## CdInSb [R3m]
PET-OMAD-S (machine-learned potential) results
bulk modulus K: 43 GPa

## CoFeTaTi [F-43m]
DFT-r2SCAN results
remark: without LO-TO splitting
highest phonon wavenumber at q = 0 (without LO–TO splitting): 259 1/cm

## monoclinic AgCNS, ε_[100] = -1.5%, uniaxial
DFT-PBEsol results
remark: doubtful: it relaxed to a cell whose proportions differ from the given one's by over 8%
orientationally averaged effective hole mass (harmonic average): 1.047 m_0
total energy per atom referenced to zero strain: 0.127 meV atom⁻¹
uniaxial tensile stress (negative in compression): -0.088 GPa

## Tl3SbBr6 [Fm-3m]
revTPSS results
orientationally averaged effective hole mass (harmonic average): 0.102 m_0

## tetragonal rutile VO2, ε_[110] = +1.2%, uniaxial
DFT-PBEsol results
average volume per atom: 9.7 Å³/atom
expt.: unstrained VO2 (P42/mnm): volume = 9.77 Å³/atom (diffraction)

## CuIr2Ti3 [P-3m1]
DFT-r2SCAN results
D_calc: 11.13 g/cm3
mean nearest-neighbor separation: 2.646 Å
lattice constant a: 4.358 Å
lattice parameter c: 5.365 Å
mean bond length between the Ir site and its 11 nearest neighbours: 2.784 Å

## ULi2O4 [I4/mmm]
rVV10+U results
calculated band gap E_g: 2.90 eV

## C24H16S2 [P2_1/c], 1.5 GPa
r2SCAN+D3(BJ)-ATM results
average volume per atom: 8.9 Å³/atom
expt.: C24H16S2 (P21/c) at ambient pressure: volume = 10.14 Å³/atom (293 K, diffraction)

## GaCuSe2 [P4_2/m]
DFT-HSE06 results
onset of the high-absorption region (α ≥ 10/μm): 3.911 eV
reflectivity at 589 nm: 14.55 %
n(589 nm): 2.234
imaginary part of the refractive index at 589 nm: 0.000
n(193 nm): 2.570
imaginary part of the refractive index at 193 nm: 1.354
expt.: GaCuSe2 (I-42d): refractive index = 2.74 (single crystal, at 2480 nm)

## PbFI, sheet, +2% uniaxial strain in its plane, at right angles to a shortest lattice vector, other dimensions held
rMS-RPBEl results
electron affinity: 3.92 eV

## RhRuTi6 [I4/mmm]
DFT-PBEsol results
ΔE_f: -0.40 eV atom⁻¹

## CuInSeS [C2], P1 order with 50% unlike pairs
DFT-PBEsol results
G_VRH: 21.33 GPa
aggregate Young's modulus Y (VRH): 57.69 GPa
highest Gamma-point phonon wavenumber of the calculated cell: 331.0 1/cm
energy relative to the Cc ordering: 60.08 meV atom⁻¹
ν (Hill average): 0.353
polycrystalline P-wave velocity: 4.180 km/s

## Cu2NiIr3 [P4mm]
DFT-r2SCAN results
ΔE_f: 0.08 eV atom⁻¹

## Al4SnNi7 [P-3m1]
SevenNet-l3i5 (machine-learned potential) results
remark: without LO-TO splitting
highest phonon wavenumber at q = 0 (without LO–TO splitting): 368 1/cm

## RbReO4 [I41/a]
PBEsol0 results
calculated band gap E_g: 6.44 eV

## NiTiSi3 [Cmmm]
DFT-PBEsol results
bulk modulus K: 152 GPa